{"compound": "S3Sb4Te3", "space_group": "Cm, no. 8", "method": "HSE", "calculated band gap [eV]": 0.36}
{"compound": "LaLiSe2", "space_group": "R-3m, no. 166", "method": "HSE", "calculated band gap [eV]": 2.47}
{"compound": "Li2Mn5F12", "space_group": "P21/c", "method": "r2SCAN+U", "calculated band gap [eV]": 3.77}
{"compound": "La2O7Pt2", "space_group": "Fd-3m, no. 227", "method": "an optimally tuned hybrid with spin-orbit coupling", "calculated band gap [eV]": 2.42}
{"compound": "Ba9Ca17CrO27", "space_group": "Cm, no. 8", "method": "r2SCAN0", "calculated band gap [eV]": 3.01}
{"compound": "Cu2CdGeTe4", "space_group": "Pmn21", "method": "r2SCAN+rVV10", "calculated band gap [eV]": 0.27}
{"compound": "Be2SSe", "space_group": "P-4m2, no. 115", "method": "DD-r2SCANH with spin-orbit coupling", "calculated band gap [eV]": 3.91}
{"compound": "Ba3SrMg2Si4O14", "space_group": "Cm", "method": "HSE", "calculated band gap [eV]": 6.35}
{"compound": "CuLiO", "space_group": "I4/mmm, no. 139", "method": "an optimally tuned hybrid with spin-orbit coupling", "calculated band gap [eV]": 2.73}
{"compound": "HfMo2O8", "space_group": "P-31c", "method": "HSE", "calculated band gap [eV]": 4.71}
{"compound": "Al15NiO32Sn8", "space_group": "P1, no. 1", "method": "HSE", "calculated band gap [eV]": 1.87}
{"compound": "La2MgMnO6", "space_group": "R-3, no. 148", "method": "HSE", "calculated band gap [eV]": 4.07}
{"compound": "Ga2BiP", "space_group": "I-42d", "method": "HSEsol", "calculated band gap [eV]": 0.61}
{"compound": "CuTi15S32", "space_group": "Cm", "method": "HSE", "calculated band gap [eV]": 0.45}
{"compound": "Ba18O54SnSr35", "space_group": "P1, no. 1", "method": "r²SCAN", "calculated band gap [eV]": 1.94}
{"compound": "C2FNOS", "space_group": "Pca2_1, no. 29", "method": "HSE", "calculated band gap [eV]": 4.70}
{"compound": "In2O6Sr3", "space_group": "Pmc2_1, no. 26", "method": "HSE", "calculated band gap [eV]": 3.32}
{"compound": "AgHg2InS4", "space_group": "I-42m, no. 121", "method": "r2SCAN+rVV10", "calculated band gap [eV]": 0.22}
{"compound": "BaGeTeO6", "space_group": "P-6c2", "method": "HSE", "calculated band gap [eV]": 4.95}
{"compound": "C2CaN2S2", "space_group": "C2/c, no. 15", "method": "r2SCAN+rVV10", "calculated band gap [eV]": 3.78}
{"compound": "CF5NOS", "space_group": "P-1, no. 2", "method": "TASK", "calculated band gap [eV]": 5.80}
{"compound": "Al2MgTe4", "space_group": "I-4, no. 82", "method": "HSE", "calculated band gap [eV]": 2.93}
{"compound": "Cl4K2Pb", "space_group": "Pbam, no. 55", "method": "G0W0 with spin-orbit coupling", "calculated band gap [eV]": 5.29}
{"compound": "O16Pb7Si", "space_group": "Immm, no. 71", "method": "HSE", "calculated band gap [eV]": 0.20}
{"compound": "CsErTe3Zn", "space_group": "Cmcm, no. 63", "method": "HSE", "remark": "4f levels left out", "calculated band gap [eV]": 2.14, "measured": "band gap 2.12 eV (orthorhombic, approximate)"}
{"compound": "PRuS", "space_group": "P2_1/c, no. 14", "method": "HSE", "calculated band gap [eV]": 1.24}
{"compound": "O5Sr2W", "space_group": "Pnma, no. 62", "method": "HSE", "calculated band gap [eV]": 4.37, "measured": "O5Sr2W (Pna21): band gap 4.0 eV (powder, UV-vis diffuse reflectance)"}
{"compound": "Co2ZnB", "space_group": "C2/m", "method": "r2SCAN+rVV10", "calculated band gap [eV]": 0.00}
{"compound": "Cs2GeTe3", "space_group": "Cmc2_1, no. 36", "method": "r2SCAN+rVV10", "calculated band gap [eV]": 1.35}
{"compound": "N10Sc5Zr4", "space_group": "P-1, no. 2", "method": "r²SCAN", "calculated band gap [eV]": 0.00}
{"compound": "Cu2BeGeTe4", "space_group": "I-4", "method": "HSE", "calculated band gap [eV]": 0.68}
{"compound": "Au2HgSSe3Sn", "space_group": "Cm, no. 8", "method": "HSE", "calculated band gap [eV]": 0.90}